First-principles data

Calculations on CsSi3BP4 (space group #11) with G0W0 from r2SCAN yield a bandgap calculated with G0W0 of 2.51 eV. With G0W0 from r2SCAN, we obtain for BiScO4 (space group P2/c) a bandgap calculated with G0W0 of 2.72 eV. With G0W0 from r2SCAN, we obtain for LiBa2Th2ONF8 (space group I-4m2) a bandgap calculated with G0W0 of 6.09 eV. Calculations on CsYAl2Sb2Te2 (space group #164) with G0W0 from r2SCAN yield a bandgap calculated with G0W0 of 1.60 eV. With G0W0 from r2SCAN, we obtain for Cs6SiTeF8 (space group Fm-3m) a bandgap calculated with G0W0 of 4.89 eV. Calculations on LaYO2(CN2) (space group #11) with G0W0 from r2SCAN yield a bandgap calculated with G0W0 of 5.69 eV. With G0W0 from r2SCAN, we obtain for Mg11CdZn12O24 (space group #6) a bandgap calculated with G0W0 of 4.40 eV. With G0W0 from r2SCAN, we obtain for La2MgSiN4 (space group #11) a bandgap calculated with G0W0 of 2.13 eV. Calculations on InNbMoO7 (space group #11) with G0W0 from r2SCAN yield a bandgap calculated with G0W0 of 3.06 eV. With G0W0 from r2SCAN, we obtain for ε-InSe (space group P-6m2) a bandgap calculated with G0W0 of 1.20 eV. Experiment gives it a band gap of 1.31 eV (4 K, near-band-edge photoluminescence peak). Calculations on Bi2OF4 (space group #63) with G0W0 from r2SCAN yield a bandgap calculated with G0W0 of 4.63 eV. With G0W0 from r2SCAN, we obtain for RbKLi2O2 (space group #129) a bandgap calculated with G0W0 of 4.83 eV.